Compound  Symmetry  System  Functional  Remark  Result  measured
MgNaPb  #189  -  r2SCAN  -  formation energy -0.22 eV/atom  -
AlCu2GaS4  #82  -  r2SCAN  -  density 3.95 g/cm³; energy above competing phases 1 meV/atom  -
elpasolite K2LiScF6  Fm-3m  -  r2SCAN, of the electrons alone, at long wavelengths  -  refractive index 1.465; birefringence 0.000  -
LaO2Sr  #129  -  PBEsol  -  phonon-limited resistivity at 300 K 31.8 μΩ cm  -
BrOSb  #12  -  r2SCAN+D4  -  density 5.00 g/cm³; energy above competing phases 8 meV/atom  -
BaSr2  #194  -  r2SCAN  -  volume 63.7 Å³/atom  -
Bi3Ti5Zn  #193  -  PBEsol, quasi-harmonic to first order  -  mean linear thermal expansion at 300 K by PBEsol 11.8 10⁻⁶/K; mean linear thermal expansion from 300 to 1000 K by PBEsol 12.5 10⁻⁶/K; mean Grüneisen parameter at 300 K by PBEsol 1.81; thermal pressure coefficient at 300 K by PBEsol 3.88 MPa/K  -
Mg2Zr  #164  -  r2SCAN  -  formation energy 0.05 eV/atom  -
Ba3PbO4  R3m  -  r2SCAN+rVV10  -  net magnetic moment 0.00 μB/atom  -
KOPRb2S3  #8  -  r2SCAN  -  volume 26.7 Å³/atom  -
In2Ge3O2  P-421m  -  r2SCAN  -  density 5.42 g/cm³; energy above competing phases 23 meV/atom; cohesive energy 4.02 eV/atom  -
ClHgI  #24  -  the Wannier-Mott model (on r2SCAN's masses and permittivity)  -  radius of the exciton by the Wannier-Mott model 10.1 Å; binding energy of the exciton by the Wannier-Mott model 0.161 eV  -
PtI4  Cmmm  -  rev-vdW-DF2  -  formation energy -0.09 eV/atom  PtI4 (phase not stated): formation enthalpy = -18 kcal/mol (298 K)
K2Te2  P-62m  -  r2SCAN+rVV10  -  mean electron effective mass 0.25 m_e  -
P2TeZr3  #194  -  r2SCAN  -  share of sunlight that a flat surface absorbs 37 %; plasmonic quality −ε1/ε2 at 633 nm 0.89; reflectance at 633 nm 67 %; contrast of the reflectance between polarisations at 633 nm 4 points; ratio of the second-greatest to the greatest of the three principal plasma energies 0.78  -
2H-MoSe2  #194  -  r2SCAN+D4  -  mean electron effective mass 0.80 m_e  MoSe2 (1H monolayer, P63/mmc): electron mass = 0.8 m_e (monolayer, temperature dependence of Shubnikov-de Haas oscillation amplitude)
S2SeZr  #6  -  r2SCAN+rVV10, averaged at 300 K  -  mean hole mass 1.68 mₑ  -
Ge2PdS2Se2  #10  -  r2SCAN+rVV10  -  net magnetic moment 0.00 μB/atom  -
CsF6I  #148  -  r2SCAN+rVV10  -  volume 17.9 Å³/atom  -
CaGa3  I41/amd  wavelength: 633, thickness: 10  r2SCAN+rVV10  -  least plasma energy over polarisations 1.12 eV; reflectance at 633 nm 58 %; plasmonic quality −ε1/ε2 at 633 nm 0.00; lightness L* 81; redness a* 0.00; yellowness b* 0.00  -
KPt2Te2  #194  -  PBEsol  -  resistivity at 300 K of a square wire 8 nm wide 39.5 μΩ cm  -
double perovskite AgBr6Cs2In  #225  -  r2SCAN+rVV10  -  density 4.88 g/cm³; energy above competing phases -3 meV/atom; cohesive energy 3.00 eV/atom  -
Ag2S4TiZn  #82  -  r2SCAN  -  electronic permittivity 7.63  -
BaGa2Se4  #97  -  r2SCAN+rVV10  -  density 4.93 g/cm³; energy above competing phases 8 meV/atom; cohesive energy 3.99 eV/atom  BaGa2Se4 (SrAl2Se4 type, Cccm): density = 4.78 g/cm³ (directly measured density)
Co2F3Li6NiO6  #2  -  r2SCAN+U  -  formation energy -2.15 eV/atom  -
CsUVO6  Pbcm  -  r2SCAN, of the electrons alone, at long wavelengths  -  refractive index 1.954; birefringence 0.423  CsUVO6 (P21/c): refractive index = 2.79 (at 589 nm, greatest principal value, synthetic anhydrous analogue of margaritasite)
Cd3SnSe5  P1  -  r2SCAN+rVV10  -  net magnetic moment 0.00 μB/atom  -
Ca6Ge2Se3S5  R3m  -  an optimally tuned hybrid (PBE-based)  -  tuned share of exact exchange at short range 36.0 %; spread of the Wannier function that it's tuned on 3.99 Å²  -
Zn4TiSnO8  Pmc21  -  HSE06  -  calculated band gap 3.37 eV  -
AlCs2F6Rb  #225  -  r2SCAN  without LO-TO splitting  highest zone-center phonon frequency 561 cm-1  -
AgAlSSe  #156  -  r2SCAN  -  mean electron effective mass 0.37 m_e  -
Li5P3Ti  #12  -  HSE06  -  calculated least direct gap 1.40 eV  -